Calculated properties

TcPt4 (space group R-3m, rhombohedral), no spin
functional: r²SCAN
density: 19.42 g/cm³
cohesive energy: 5.89 eV/atom
states at Fermi level: 1.027 per eV per atom

K4Zn5W6O25 (space group R3)
functional: r²SCAN
volume: 16.7 Å³/atom

CsNbHg6P13 (space group P-3)
functional: HSE
calculated least direct gap: 0.63 eV

LaAg4Sc3S8 (space group P3m1)
functional: the study of doping limits (r2SCAN, against HSE06's band edges)
p-type doping limit above the valence-band top: 0.93 eV
n-type doping limit below the conduction-band bottom: 1.27 eV
lower doping limit: 0.93 eV

MgZnTe2 (space group I-42d), interstitial H
functional: the study of a defect (r2SCAN, against HSE06's band edges)
defect's formation energy in mid-gap, under the growth that favours it: 1.91 eV

W2NiPt3 (space group Pma2, orthorhombic)
functional: r²SCAN
magnetic moment: 0.00 μB/atom

Sc5Te4Se4 (space group P-1, triclinic)
functional: r2SCAN+rVV10
magnetic moment: 0.00 μB/atom

Ta4Pt5Ge5 (space group I-4)
functional: r²SCAN
density: 12.68 g/cm³
energy above competing phases: 0 meV/atom
cohesive energy: 6.22 eV/atom

Ni4IrPd3 (space group P4/mmm, tetragonal), (1 0 1) facet
functional: r²SCAN
surface energy: 2.02 J/m2

La2Ac2AlN3 (space group I4mm, tetragonal)
functional: r²SCAN
formation energy: -1.15 eV/atom

Co2Cr3O12 (space group P213)
functional: HSE
calculated band gap: 3.07 eV

NaPt8 (space group C2/m, monoclinic), (1 1 1) facet
functional: r²SCAN
work function: 4.57 eV

Hg10TcSiSe4S8 (space group P1, triclinic)
functional: r2SCAN+rVV10
formation energy: -0.12 eV/atom

CaIn2O4 (space group Fd-3m, cubic)
functional: HSE
calculated least direct gap: 3.58 eV
calculated band gap with spin-orbit coupling: 3.58 eV
density: 5.57 g/cm³
energy above competing phases: -21 meV/atom
observed: CaIn2O4 (Pnma): band gap 3.2 eV (powder, approximate, RuO2-loaded photocatalyst); CaIn2O4 (orthorhombic, Pnma): band gap 3.88 eV (powder, diffuse reflectance)

Co6Ge2B (space group Amm2, orthorhombic)
functional: r²SCAN
volume: 10.7 Å³/atom

Na6Ca(SO4)4 (space group P21/c)
functional: HSE
calculated least direct gap: 7.26 eV

Sr7Ag24BeF48 (space group P1)
functional: r²SCAN
bulk modulus: 41 GPa

TeO2 (space group Ia-3, cubic)
functional: r2SCAN+rVV10
formation energy: -1.07 eV/atom
observed: TeO2 (P41212): formation enthalpy -322.7 kJ/mol

LaAuO2 (space group R-3m, rhombohedral)
functional: HSE
formation energy: -2.26 eV/atom

Li6UZr2N6 (space group P-31m, trigonal)
functional: r²SCAN
largest atomic moment: 1.19 μB
magnetisation: 0.00 T
lead of parallel spins over the best other order: -24 meV per magnetic atom

orthopyroxene MnGeO3
functional: r2SCAN+U
density: 4.75 g/cm³
energy above competing phases: -7 meV/atom
observed: density 4.777 g/cm³ (orthopyroxene (enstatite type), X-ray lattice constants)

Sr4As2S (space group I-42d)
functional: HSE
calculated band gap: 2.16 eV

HgBeTe2 (space group P42/m)
functional: r2SCAN+rVV10
bulk modulus: 12 GPa

RaLa2O4 (space group Pnma)
functional: r²SCAN
bulk modulus: 94 GPa